Calculated properties

Q: What does r2SCAN+rVV10 give for BiAuPtBaSb (P21/m)?
A: The Vzz at the Au nucleus is -6.71 ×10²¹ V/m², the (Vxx − Vyy)/Vzz at the Au site is 0.01, the absolute value of the nuclear quadrupole coupling constant of gold is 88.7 MHz and the highest zero-field quadrupole resonance frequency of the Au nuclei is 44.4 MHz.

Q: What does r²SCAN give for AuCuHf2 (P4mm)?
A: The Vzz at the Au nucleus is -13.9 ×10²¹ V/m² and the (Vxx − Vyy)/Vzz at the Au site is 0.00.

Q: What does r²SCAN give for Au-197 Mossbauer data on InAuPdNi (Pmmm)?
A: The quadrupole splitting ΔEQ of Au is -1.45 mm/s, the Vzz at the Au nucleus is -13.5 ×10²¹ V/m² and the (Vxx − Vyy)/Vzz at the Au site is 0.32.

Task: estimate the r2SCAN + spin-orbit coupling result for Ba2PbIrO6 (C2/m).
Answer: Ir orbital moment for magnetization along [0.63 0 1] 0.003 μB and Ir orbital moment for magnetization along the b axis -0.003 μB

Task: estimate the r2SCAN+rVV10 result for AuCsI6 (P-1).
Answer: absolute value of the nuclear quadrupole coupling constant of gold 167 MHz and highest zero-field quadrupole resonance frequency of the Au nuclei 88.4 MHz

Task: estimate the r2SCAN+rVV10 shifted to the HSE06 gap result for BiNaKCl6 (P312).
Answer: long-wavelength refractive index 1.97, high-frequency dielectric constant ε∞ 3.88, n(589 nm) 1.94, birefringence in the long-wavelength limit 0.065, birefringence (λ = 589 nm) 0.365 and direct optical absorption onset E_onset at 1 μm⁻¹ 0.94 eV

Q: What does HSE06 with a spin-orbit shift give for BiBrTe on MgAl2Se4?
A: The calculated bandgap of MgAl2Se4 is 2.101 eV and the calculated bandgap of BiBrTe is 1.226 eV.

Q: What does r2SCAN+U+rVV10 give for V3OF11 (P1)?
A: The E_above_hull is 13 meV per atom.

Q: What does r2SCAN with HSE06 band edges give for carbon on the oxygen site in NbCuO3 (C2/m) (Wyckoff position 4i (0.13, 0, 0.44), at the chemical potential limit that most favours the defect)?
A: The formation energy E_f of the defect with charge +4 for a Fermi level at the top of the valence band is 3.26 eV, the formation energy E_f of the defect with charge +3 for a Fermi level at the top of the valence band is 4.04 eV, the formation energy E_f of the defect with charge +2 for a Fermi level at the top of the valence band is 5.01 eV, the formation energy E_f of the defect with charge 0 for a Fermi level at the top of the valence band is 7.51 eV and the formation energy E_f of the defect with charge -2 for a Fermi level at the top of the valence band is 8.73 eV.

Q: What does r2SCAN+U give for PdEuP (P63/mmc)?
A: The θCW is -7.7 K.

Q: What does r2SCAN + spin-orbit coupling give for Fe2Pd5Cu (I4/mmm)?
A: The orbital moment of Fe for c-axis magnetisation is 0.057 μB and the μ_orb of Fe (spins ∥ a) is 0.056 μB.

Task: estimate the r²SCAN result for YbHfIr2 (P4/mmm).
Answer: absolute value of the nuclear quadrupole coupling constant of iridium 103 MHz and highest zero-field quadrupole resonance frequency of the Ir nuclei 51.6 MHz

Task: estimate the r2SCAN with HSE06 band edges result for Si on Al's site in AgAlO2 (P63/mmc) (in equilibrium with the phases into which the crystal would decompose) (remark: further charges may be stable).
Answer: formation energy with the Fermi level at midgap 1.14 eV

Task: estimate the HSE06 + spin-orbit coupling result for free holes in In4Te3 (Pnnm).
Answer: Seebeck coefficient (1e+21 cm⁻³ doping, 300 K) 6 μV K⁻¹

Q: What does r²SCAN give for Ag2AuAl (I4/mmm)?
A: The Vzz at the Ag nucleus is -0.05 ×10²¹ V/m², the Vzz at the Au nucleus is -14.0 ×10²¹ V/m², the (Vxx − Vyy)/Vzz at the Au site is 0.00, the absolute value of the nuclear quadrupole coupling constant of gold is 185 MHz and the highest zero-field quadrupole resonance frequency of the Au nuclei is 92.4 MHz.

Q: What does r²SCAN give for Cr3Nb6O11 (P-3m1)?
A: The magnetic ordering (Curie) temperature is 121 K, the TMF is 174 K, the θCW is -45 K, the magnon bandwidth W is 33 meV, the magnon stiffness constant D is 159 meV Å² and the micromagnetic exchange stiffness is 1.3 pJ/m.

Task: estimate the r²SCAN result for Pd3Ni (Pmm2).
Answer: average Bader volume per Ni atom 11.5 Å^3 and average Bader volume per Pd atom 15.1 Å^3

Task: estimate the G₀W₀@HSE06 result for CuP2 (P21/c) (using the r²SCAN-relaxed structure).
Answer: calculated VBM–CBM gap 1.62 eV
Experiment gives it a band gap of 1.51 eV (optical absorption edge at room temperature).

Q: What does r2SCAN with HSE06 band edges give for promethium on the barium site in Sn3Ba4O10 (I4/mmm) (4e site at (0, 0, 0.3), most favorable growth conditions for the defect) (remark: further charges may be stable)?
A: The formation energy with the Fermi level at midgap is -0.62 eV.

Q: What does r2SCAN + spin-orbit coupling give for Fe2Pd8Si (C2/m)?
A: The Fe orbital moment for magnetization along the b axis is 0.057 μB and the Fe orbital moment for magnetization along [0.36 0 1] is 0.064 μB.

Task: estimate the r2SCAN with HSE06 band edges result for palladium on the tantalum site in B-Ta2O5.
Answer: ZPL position for hole capture by a center of charge -2 2.76 eV, reorganisation energy λ for hole capture by a centre of charge -2 0.94 eV, avg. phonon energy (h⁺ capture at q = -2) 73 meV, lower bound to the Huang-Rhys S factor for hole capture at a centre in charge state -2 12.8, classical activation energy for non-radiative capture of a hole by the defect with charge -2 0.89 eV and peak photon energy emitted if hole capture by the -2 charge state is radiative 1.82 eV

Q: What does r²SCAN give for IrMo2Ti8 (C2/m)?
A: The Vzz at the Ir nucleus is 5.57 ×10²¹ V/m² and the (Vxx − Vyy)/Vzz at the Ir site is 0.41.

Task: estimate the r²SCAN result for RhLa2Ba (R3m).
Answer: calculated VBM–CBM gap 0.00 eV

Task: estimate the r2SCAN + spin-orbit coupling result for Ca3P2 (C2/m).
Answer: undoped Seebeck coefficient at 900 K -431 μV K⁻¹

Q: What does HSE06 + spin-orbit coupling give for Sn2Sb2Te4S (P-3m1)?
A: The undoped Seebeck coefficient at 300 K is -3 μV K⁻¹, the undoped Seebeck coefficient at 600 K is 19 μV K⁻¹ and the undoped Seebeck coefficient at 900 K is 25 μV K⁻¹.

Q: What does GGA-PBEsol give for YTiGe (I4/mmm)?
A: The electron-phonon coupling strength in the minority spin channel is 0.59 and the minority-spin transport electron-phonon coupling constant is 0.68.

Q: What does r²SCAN give for Al2Y3Ge2 (Immm)?
A: The heat of formation is -0.80 eV atom⁻¹.

Q: What does r2SCAN + spin-orbit coupling give for free holes in SnNa2O3 (C2/c) (remark: The holes are so heavy that they may hop rather than move in bands, which the calculation assumes)?
A: The peak thermoelectric power factor per relaxation time at 300 K is 13 ×10¹⁰ W/(m K² s), the peak thermoelectric power factor per relaxation time at 600 K is 14 ×10¹⁰ W/(m K² s) and the peak thermoelectric power factor per relaxation time at 900 K is 15 ×10¹⁰ W/(m K² s).

Q: What does r2SCAN + spin-orbit coupling give for Sn7Co2La3 (Cmmm)?
A: The magnetic anisotropy constant K is 0.065 MJ/m³ and the anisotropy energy E_ani is 0.060 meV per magnetic atom.

Q: What does r²SCAN give for FeBiBa2O5 (Cmc21)?
A: The slowest magnon speed is 0.26 km/s.

Q: What does r2SCAN+rVV10 give for the 197Au Mössbauer spectrum of AuSCl5 (P21/c)?
A: The quadrupole splitting ΔEQ of Au is 1.04 mm/s, the Vzz at the Au nucleus is 8.85 ×10²¹ V/m² and the (Vxx − Vyy)/Vzz at the Au site is 0.80.

Q: What does r2SCAN + spin-orbit coupling give for NpMnRbO6 (P312)?
A: The magnetic anisotropy constant K is -0.14 MJ/m³ and the anisotropy energy E_ani is -0.13 meV per magnetic atom.